Simulation summary

- LiBeAs [P4/nmm], +1.5% biaxial strain in the (110) plane: PBEsol+D3(BJ) strain-induced change in total energy 1.735 meV per atom, mean in-plane stress σ∥ (positive = tensile) 1.321 GPa
- CuSi₄Ti₂Zn [P4̄m2], +3.6% biaxial strain in the (110) plane: PBEsol volume per atom 14 Å3/atom
- OS₃Zn₄ [Cm], +1.2% biaxial strain in the (010) plane: PBEsol+D3 me* 0.17 m_e
- CaCo₂Mn₂Zr [Imm2], +2% biaxial strain in the (001) plane, other dimensions held: PBEsol density of states within about 0.2 eV of the Fermi energy 1.031 states/eV per atom, spin polarization around the Fermi energy -8.87 %, highest spin moment of any atom 2.261 μB, strain-induced change in total energy 8.112 meV per atom, mean in-plane stress σ∥ (positive = tensile) 4.340 GPa
- MoNiSi₂ [P2₁]: PET-OMat-S (machine-learned potential) (remark: without LO-TO splitting) maximum zone-center phonon frequency (no LO-TO splitting) 423 cm-1
- WC-type niobium mononitride: PBEsol density of states within about 0.2 eV of the Fermi energy 0.119 states/eV per atom, E − E_rocksalt -167.0 meV per atom
- ordered Na₂Mg₀.₅Cd₀.₅ [I422]: PET-OMAD-S (machine-learned potential) (remark: without LO-TO splitting) maximum zone-center phonon frequency (no LO-TO splitting) 228 cm-1
- Mg3Se2S [Cmc21], +1.5% biaxial strain in the (010) plane: HSE06@PBE calculated direct gap Eg,dir 3.764 eV
- Au₂CdGePt₂ [P6̄m2], at 4.5 GPa: PW91 density of states within about 0.2 eV of the Fermi energy 0.389 states/eV per atom
- sodium cobalt oxide [Pmmn], +1% uniaxial strain along [001]: PBE first-shell Co bond distance (max.) 1.898 angstrom, mean strain normal to the load axis -0.281 %
- AuCu3-type In₃Sc [Pm3̄m], -2.4% uniaxial strain along [111]: LDA calculated energy band gap 0.0 eV
- Ta5As6 [P63/mcm]: revPBE density of states within about 0.4 eV of the Fermi energy 0.484 states/eV per atom
- Al₂As₂Mg [R3̄m]: PBEsol density of states within about 0.2 eV of the Fermi energy 0.058 states/eV per atom
- AsBrV [Cmmm], at 3 GPa: HSE03 highest spin moment of any atom 2.108 μB
- NaSbSn [P6₃mc]: PET-MAD-S 1.6 (machine-learned potential) c44 14.40 GPa, Poisson's ratio (Voigt–Reuss–Hill average) 0.272, longitudinal acoustic velocity (polycrystalline average) 3.180 km s⁻¹, polycrystalline shear wave velocity 1.781 km s⁻¹, Debye characteristic temperature from elastic data 187.3 K
- Ge₂O₈SiSn [C2/m], +1% biaxial strain in the (001) plane: r2SCAN me* 0.27 m_e
- corundum-type vanadium trioxide, -1% uniaxial strain along [1-100]: PBE density of states within about 0.2 eV of the Fermi energy 0.928 states/eV per atom, highest spin moment of any atom 1.061 μB, strain-induced change in total energy 0.585 meV per atom, σ (uniaxial, tension positive) -1.820 GPa [measured: unstrained V2O3 (R-3c): ordered moment = 1.2 μB (for V)]
- indium sulphide [R3̄c]: PBE a-axis lattice constant 6.652 angstrom, unit-cell parameter c 17.85 angstrom, density 4.745 g/cm^3, average nearest-neighbor distance 2.588 angstrom [measured: a = 6.561, c = 17.57 Å (diffraction); In2S3 (β, I41/amd): density = 4.63 g/cm³ (300 K)]
- AgNb [Pmma]: r2SCAN ΔEf 0.3 eV atom⁻¹
- CaSrSn2O6 [P4/mmm]: PET-OMAD-S (machine-learned potential) (remark: without LO-TO splitting) maximum zone-center phonon frequency (no LO-TO splitting) 802 cm-1
- N₂NiRbSc [P4̄m2]: PBEsol volume per atom 18 Å3/atom
- BaCrSb₂ [I4/mmm], at 3 GPa: PBEsol density of states within about 0.2 eV of the Fermi energy 0.697 states/eV per atom, highest spin moment of any atom 2.956 μB
- C₂PbSi [P3m1], -1.5% biaxial strain in the (10-10) plane: HSE06@PBE calculated direct gap Eg,dir 1.555 eV
- Au₂Cu₂InSn [I4mm], +2.25% shear strain between [110] and [001]: PBEsol density of states within about 0.2 eV of the Fermi energy 0.296 states/eV per atom, strain-induced change in total energy 1.061 meV per atom, τ 0.851 GPa
- AlCu₂InO₄ [P3̄m1], -0.8% biaxial strain in the (0001) plane: MACE-MPA-0+D3(BJ) (machine-learned potential) volume per atom 12 Å3/atom
- Ga3PAs2 [P3m1]: PBEsol me* 0.06 m_e
- O₈Ti₃V [C222]: PBEsol a-axis lattice constant 5.331 angstrom, b lattice parameter 9.465 angstrom, unit-cell parameter c 5.333 angstrom, density 3.981 g/cm^3, average nearest-neighbor distance 1.919 angstrom, minimum first-shell distance around V 1.903 angstrom
- Ge3Si3N8 [R3]: PET-OMat-S (machine-learned potential) lowest optical phonon frequency at Γ (imaginary shown as negative) 168.9 cm-1
- AsGaInP [Pmn2₁], +1% biaxial strain in the (001) plane: PBE a-axis lattice constant 4.181 angstrom, b lattice parameter 8.352 angstrom, unit-cell parameter c 5.792 angstrom, density 4.770 g/cm^3, average nearest-neighbor distance 2.465 angstrom, minimum first-shell distance around As 2.502 angstrom
- MoReSe₉W [P3m1]: r2SCAN volume per atom 31 Å3/atom
- GdO₆V₂Y [P4/mmm], on the lattice of LaGdV2O6: HSE06 (remark: doubtful) net magnetization 1.1 Bohr magnetons per atom
- gold monochloride, 2D form, +0.5% biaxial strain in its plane: HSE06 calculated direct gap Eg,dir 3.470 eV